We ran DFT-r2SCAN on TlPF₆ [#166] (biaxial ε∥ = -0.8%, (0001) plane) and found that its energy relative to the unstrained cell is 0.294 meV/atom and its mean in-plane stress, positive in tension is -0.417 GPa.
When Mg4P2O [I4/mmm] is calculated with MACE-MPA-0 (machine-learned potential), the elastic constant C44 is 39.96 GPa, the Poisson's ratio (Hill average) is 0.269, the longitudinal speed of sound in a polycrystal is 7.562 km/s, the transverse speed of sound in a polycrystal is 4.254 km/s and the elastic Debye temperature is 564.3 K.
We ran DFT-PBEsol on Ta3As [Pm-3n] (on the lattice of V3As) (remark: doubtful) and found that its density of states within about 0.2 eV of the Fermi level is 0.350 states/eV per atom.
When Al₂Ga₂P₃Sb [#160] (same cell size and shape as Ga₂Al₂P₃As) is calculated with DFT-PBEsol, the calculated band gap is 0.00 eV.
We ran DFT-PBEsol on Ru₄Sr₂Si₃Ge [#38] (at 7.5 GPa) and found that its density of states within about 0.2 eV of the Fermi level is 0.391 states/eV per atom.
We ran DFT-r2SCAN on AlGa₄BP₆ [#156] and found that its hole mass (harmonic mean over directions) is 0.256 m_e.
When NbYO₄ [#13] ([100] axis strained by +2.4%, remaining dimensions unchanged) is calculated with DFT-r2SCAN, the energy relative to the unstrained cell is 6.895 meV/atom and the uniaxial stress, positive in tension is 7.434 GPa.
When Sn₃HfO₈ [#121] is calculated with optB86b-vdW (remark: doubtful: the cell and its end members may not have kept one structure), the energy of mixing from HfO2 and SnO2 in the P42/nmc structure is -8.076 meV/atom.
We ran DFT (LDA) on CuScSSe [#156] (remark: doubtful: it includes the strain energy of another functional's geometry) and found that its formation energy is -1.26 eV per atom.
When RuPb2 [I4/mcm] (at 1.5 GPa) is calculated with DFT-r2SCAN, the change in volume is -1.415 %.
Measurements on PbO2 (P42/mnm) find a volume of 13.88 Å³/atom (diffraction). We ran DFT-HSE06 on fluorite-type PbO₂ and found that its volume is 12.2 Å³ per atom.
We ran DFT-HSE06 on SnCuLiMgS₄ [#82] (biaxial ε∥ = +2%, (001) plane) and found that its lattice constant a is 5.677 Å, its lattice constant c is 10.79 Å, its density is 3.265 g/cm³, its mean distance to the nearest neighbour is 2.384 Å, its shortest distance from Cu to its first shell of neighbours is 2.349 Å and its longest distance from Cu to its first shell of neighbours is 2.349 Å.
Experimentally, Co2TiSi (Fm-3m) has a saturation moment per atom of 0.49 μB (L2_1). We ran r2SCAN-L on Co₂TiSi [#225] and found that its magnetic moment is 0.50 μB per atom.
We ran DFT-HSE06 on AlGaCO [Pmm2] and found that its density is 4.457 g/cm³, its mean distance to the nearest neighbour is 1.917 Å, its mean distance from Al to its 4 nearest neighbours is 1.933 Å and its mean distance from Ga to its 4 nearest neighbours is 2.003 Å.
Measurements on ZrGeO4 (I41/a) find a highest zone-centre phonon of 802 cm⁻¹ (powder, Raman spectroscopy). We ran DFT-r2SCAN on ZrGeO4 [I41/a] (remark: without LO-TO splitting) and found that its highest zone-center phonon is 794 cm⁻¹.
We ran PBEsol+DMFT on Cr3WSb8 [P422] and found that its largest lasting moment of a d shell in the paramagnet is 4.010 μB and its largest instantaneous moment of a d shell is 4.152 μB.